When rhombohedral Sr2PtZn (R3m) is calculated with rev-vdW-DF2, the calculated band gap is 0.00 eV.

We ran HSE06+D3 on VW7S16 (P-6m2) and found that its calculated band gap is 0.00 eV.

When Gd2MoO6 (C2/c) is measured, the band gap is 3.28 eV (powder, absorption edge from reflection spectrum). When Gd2MoO6 (C2/c) is calculated with HSE, the calculated band gap is 3.46 eV.

Measurements on PdSe (B34, P42/m) find a band gap of 0.2 eV (polycrystal, thermal gap, n-type). When hexagonal PdSe (P63/mmc) is calculated with r2SCAN+rVV10, the calculated band gap is 0.00 eV.

When K8Pb3CdCl16 (C2/m) is calculated with r2SCAN+rVV10, the calculated band gap is 3.85 eV.

When monoclinic TaXe15N16H16O48F32 (Cm) is calculated with HSE, the calculated band gap is 2.65 eV.

When triclinic AgVAs2Se6 (P1) is calculated with r2SCAN+rVV10, the calculated band gap is 0.54 eV.

When TcPt8 (I4/mmm) is calculated with r²SCAN, the calculated band gap is 0.00 eV.

We ran r²SCAN on trigonal TbHf15Ti16Al16 (P-3m1) (remark: 4f levels left out) and found that its calculated band gap is 0.00 eV.

We ran r²SCAN on monoclinic Ba3CaPb2O8 (Pm) and found that its calculated band gap is 1.75 eV.

When cubic In7CrSi4F24 (P-43m) is calculated with PBE0, the calculated band gap is 3.01 eV.

When orthorhombic SbAsSe3 (Pnma) is calculated with HSE06+D3, the calculated band gap is 0.93 eV.